Simulation summary

crystal  symmetry  case  theory  remark  highest zone-center phonon [cm⁻¹]  observed
rhombohedral Ir₃VY₂  #166  -  GGA-PBEsol  without LO-TO splitting  275  -
monoclinic PtSnHf₂Se₈  #10  -1.2% uniaxial strain along [100]  r2SCAN+D3(BJ)  without LO-TO splitting  249  -
orthorhombic Cd₃Zn₂SSe₄  #44  -  r²SCAN  without LO-TO splitting  285  -
trigonal Nb₂Ta₃MoC₃  #156  -  GGA-PBEsol  without LO-TO splitting  661  -
rhombohedral InY₃S₆  #146  -  GGA-PBEsol  without LO-TO splitting  322  -
YSc2GaN4  Cmmm  -2.4% biaxial strain in the (001) plane, other dimensions held  r²SCAN  without LO-TO splitting  662  -
trigonal silver aluminum diselenide (AgAlSe₂)  #156  -1.5% uniaxial strain along [1-100]  PBE0  without LO-TO splitting  373  -
orthorhombic PtCs₂Cl₂Br₂  #25  -  GGA-PBEsol  without LO-TO splitting  314  -
hexagonal GaCdY  #186  at 4 GPa  r²SCAN  without LO-TO splitting  208  -
cubic beryllium telluride (BeTe)  #216  -2.25% uniaxial strain along [110], other dimensions held  GFN1-xTB (tight binding)  without LO-TO splitting  651  BeTe (F-43m): highest zone-centre phonon = 461 cm⁻¹ (film, Raman scattering)
Mg2Zn3S4Se  I-4m2  -  HSE  without LO-TO splitting  399  -
Mg4RhZn  P4/mmm  -  GGA-PBEsol  without LO-TO splitting  336  -
rhombohedral YKS₂  #166  -1% biaxial strain in the (11-20) plane  HSE  without LO-TO splitting  277  -
orthorhombic AuYSrSTe₂  #63  on the lattice of SrLaAuSTe2  r²SCAN  without LO-TO splitting  197  -
rhombohedral B₃Al₂As₄Sb  #160  -  HSE  without LO-TO splitting  680  -
trigonal BeLiKTe₂  #156  -  HSE  without LO-TO splitting  474  -
SnGe3C2  Cm  at 4 GPa  r²SCAN  without LO-TO splitting  995  -
GaAlTe3  R3c  -  LDA  without LO-TO splitting  264  -
Cd7S2Te5  R3m  -  r²SCAN  without LO-TO splitting  279  -
monoclinic ScInCu₂O₄  #12  -  PET-OMAD-S (machine-learned potential)  without LO-TO splitting  671  -
monoclinic CdCu₂SiSSe₃  #8  -0.8% uniaxial strain along [100]  r²SCAN  without LO-TO splitting  463  -
hexagonal Ag₂Ti  #191  -  LDA  without LO-TO splitting  207  -
Mg3HgTe4  P-43m  -  HSE  without LO-TO splitting  266  -
rhombohedral Sc₂CuO  #160  -  SevenNet-l3i5 (machine-learned potential)  doubtful: it relaxed to a cell whose proportions differ from the given one's by over 8%; without LO-TO splitting  502  -
orthorhombic CaCs₂I₃Cl  #71  -  r2SCAN+D4  without LO-TO splitting  267  -
rhombohedral AuAg₃Se₂  #167  on the lattice of Na3AuSe2  r²SCAN  without LO-TO splitting  251  -
Rb2MoOBr5  I4mm  -  HSE  without LO-TO splitting  1020  -
MgZn5S2Se4  Cm  -  MACE-MPA-0 (machine-learned potential)  without LO-TO splitting  320  -
GaAl2P2As  I-4m2  -  PBEsol+D3(BJ)  without LO-TO splitting  449  -
tetragonal strontium orthogermanate (Sr₂GeO₄)  #139  +2% biaxial strain in the (001) plane  PBEsol+D3(BJ)-ATM  without LO-TO splitting  587  -
monoclinic W₄Zn₃CdS₁₆  #3  -  GGA-PBEsol  without LO-TO splitting  450  -
HfNb2Au  P4/mmm  -  PET-OMat-S (machine-learned potential)  without LO-TO splitting  164  -